Computed values

Within LDA, Ga3 N6 Sc2 Y1 [P3m1, trigonal] (pressure: 9 GPa) is found to have a calculated electronic band gap of 0.62 eV.
Within SCAN, Au2 Pb1 S3 [Cc, monoclinic] is found to have a calculated electronic band gap of 0.41 eV.
Ga3 In1 O6 [Cm, monoclinic] ((010) in-plane biaxial strain of +3%) was studied in PBE, where its calculated electronic band gap equals 1.33 eV. As measured, In0.5Ga1.5O3 (alloy, monoclinic beta-Ga2O3 type (dominant), C2/m) has a band gap of 4.55 eV (film).
Within r²SCAN+D4, Na2NCl [P-6m2] is found to have a calculated electronic band gap of 0.00 eV.
Within PBEsol, Al3 Ga3 In1 Sb7 [Cm, monoclinic] is found to have a calculated electronic band gap of 0.46 eV.
tetragonal Ba122 [I4/mmm, tetragonal] was studied in r²SCAN+SOC, where its calculated electronic band gap equals 0.00 eV. Measurements on BaFe2As2 (phase not stated) find a band gap of 0 eV (a metal, no gap).
AsF5 [I4/m] (+1% biaxial strain in the (001) plane, other dimensions held) was studied in rev-vdW-DF2, where its calculated electronic band gap equals 3.38 eV.
Within HSE03, an ultrathin sheet of hafnium diselenide (HfSe₂) (in the unit cell of HfS₂) is found to have a calculated electronic band gap of 0.64 eV.